DFT results

crystal, symmetry, case, lab value, method, remark, result
Ge₂AsP, -, 2D sheet, -, revPBE, -, ΔE_mix vs. isostructural 2D GeP and 2D GeAs 4.748 meV/atom
TiN (titanium nitride), -, "neutral nitrogen vacancy (VN), N-rich limit, 32-atom supercell", -, PW91, doubtful: it includes the strain energy of another functional's geometry, formation energy E_f 2.72 eV
In₂SeS, "P-3m1, no. 164", "2D sheet, layer count 3", -, PBE+D3(BJ), -, energy of cleavage 0.31 J m-2
ferroelectric NbLiO₃, -, -, "C44 60 GPa (trigonal, 298 K), Poisson's ratio 0.258 (trigonal, single crystal, 293 K, Hill average of single-crystal constants, adiabatic, resonance), longitudinal speed of sound 6.57 km/s, transverse speed of sound 3.777 km/s (trigonal, single crystal, 293 K, Hill average of single-crystal constants, adiabatic, resonance), Debye temperature 583 K (4 to 10 K, calorimetric, niobium-rich crystal, heat capacity)", MACE-MPA-0+D3(BJ) (machine-learned potential), -, stiffness matrix element C44 42.75 GPa; νH 0.285; aggregate compressional wave velocity VP 6.158 km s⁻¹; polycrystalline transverse sound velocity 3.376 km s⁻¹; ΘD (elastic) 506.8 K
Zn₂MgSi₃N₆, "Cm, no. 8", -, -, PBE+D3(BJ), doubtful, low-frequency dielectric constant 10.1
(1 1 0) HfSiO₄ surface, "I4₁/amd, no. 141", 9.4 Å thick layer, -, HSE06@PBE, -, ionization potential 9.17 eV
CsLiBr₂ (cesium lithium bromide), "P4/nmm, no. 129", "(1 0 0)-oriented surface, 7.8 Å thick layer", -, DFT-PBE, -, electron affinity (EA) 1.76 eV
Au, Fm-3m, -, -, SCAN, -, DOS within ~0.2 eV of EF 0.271 states/eV per atom; average vF 14.06 10⁵ m/s
Ir, -, -, volume 14.15 Å³/atom (diffraction), DFT-PBE, -, V/N 14.5 Å3/atom
Pt₂Sn₂S₇Se, "Cm, no. 8", "2D sheet, layer count 1", -, DFT-PBEsol, doubtful, ionization potential 6.39 eV
MoPt2-type Ni₂V, -, -, -, DFT-PBE, -, DOS within ~0.2 eV of EF 0.848 states/eV per atom; average vF 3.509 10⁵ m/s
Li₂AgP (lithium silver phosphide), "P6₃/mmc, no. 194", -, -, PET-OMat-S (machine-learned potential), without LO-TO splitting, highest-frequency Γ mode without LO–TO splitting 454 cm⁻¹
Zr₂Ti₂CrN₅ (zirconium titanium chromium nitride), "Immm, no. 71", -, -, SevenNet-0 (machine-learned potential), -, lowest optical phonon frequency at Γ (imaginary shown as negative) 55.73 cm⁻¹
TaSiC₂, "P3m1, no. 156", "neutral silicon vacancy (VSi) (site 3 of 3), 36 atoms per supercell", -, DFT-PBE, -, DOS within ~0.4 eV of EF 0.337 states/eV per atom
NaLiNb₂O₆ (sodium lithium niobium oxide), "R3, no. 146", "neutral sodium-on-niobium antisite (NaNb) (site 2 of 2), 40 atoms per supercell", -, DFT (LDA), -, net spin magnetization integrated over the cell 4 μB; maximum site-projected spin moment 0.600 μB
MoSi, P213, "(001) surface, 9.8 Å film", -, DFT-PBEsol, -, DOS within ~0.2 eV of EF 0.726 states/eV per atom
PtNiGe₂ (platinum nickel germanide), "P2₁/m, no. 11", "(0 1 0)-oriented surface, 7.3 Å thick layer", -, SevenNet-l3i5 (machine-learned potential), -, γ_surf 0.97 J m-2
GaInSeTe, "P3m1, no. 156", "2D sheet, layer count 2", -, PBE+D3(BJ), -, energy of cleavage 0.29 J m-2
3R-MoSSe, "R3m, no. 160", "2D sheet, layer count 3", "MoSSe (P3m1): optical gap 1.78 eV (film, 1 layer, 0 K, photoluminescence of the neutral exciton)", HSE06@PBE, -, calculated VBM–CBM gap 0.64 eV
antifluorite K₂O, -, "neutral potassium vacancy (VK), 48 atoms per supercell", -, DFT-r2SCAN, -, average outward breathing displacement of the defect's nearest neighbours 0.231 Å; maximum displacement of a host atom from its unrelaxed position 0.258 Å
MgTiCo6C2, P4/mmm, "neutral Ti-on-Co antisite (site 1 of 3), 40-atom cell, from the pure elements", -, SevenNet-0 (machine-learned potential), -, formation energy E_f -0.36 eV
Si₆SnC₅, "P31m, no. 157", -, -, SevenNet-l3i5 (machine-learned potential), -, polycrystalline transverse sound velocity 4.307 km s⁻¹; ΘD (elastic) 606.1 K
TaWSe4, P-3m1, "neutral H interstitial, 36-atom cell, from the pure elements", -, rev-vdW-DF2, doubtful: the cell's symmetry or starting geometry may have kept it from a lower structure, formation energy E_f 0.89 eV
CdHgS₂ (cadmium mercury sulfide), "R3m, no. 160", "(11-20)-oriented surface, 4.1 Å thick layer", -, DFT-PBEsol, -, calculated VBM–CBM gap 1.61 eV
wurtzite GaN, P63mc, "neutral H interstitial, 36-atom cell, Ga-rich", -, DFT (LDA), -, formation energy E_f 2.62 eV
BN, P-6m2, "sheet, 2 layers", "BN (P-6m2): optical gap 5.83 eV (film, 1 layer, UV-vis absorption)", DFT (LDA), -, calculated VBM–CBM gap 4.33 eV
MoW₃S₅Se₃, "P3m1, no. 156", -, -, optB88-vdW, -, calculated maximum bandgap in the neighbourhood of the Fermi energy 0.519 eV; calculated HOMO-LUMO gap 0.519 eV
GaAs (gallium arsenide), "I-4m2, no. 119", "substitutional silicon impurity at the gallium site (SiGa), -2% equibiaxial strain parallel to (001), Si doping level 6.25%", -, AM05, -, calculated HOMO-LUMO gap 0.000 eV
HfZrO4, Pc, "neutral Hf-on-Zr antisite, 24-atom cell, from the pure elements", -, LAK, doubtful: it includes the strain energy of another functional's geometry, formation energy E_f -0.42 eV
CsCl-type RhMn, -, -, -, r²SCAN+rVV10, doubtful, average vF 3.786 10⁵ m/s
BiCuOTe, "P4/nmm, no. 129", -, -, PW91, doubtful, DOS within ~0.4 eV of EF 0.132 states/eV per atom
RuIrSi₂ (ruthenium iridium silicide), "P4/mmm, no. 123", "substitutional indium impurity at the iridium site (InIr), 1-in-8 replacement", -, DFT-r2SCAN, -, cell length a 3.015 Å; unit-cell edge length c 5.774 Å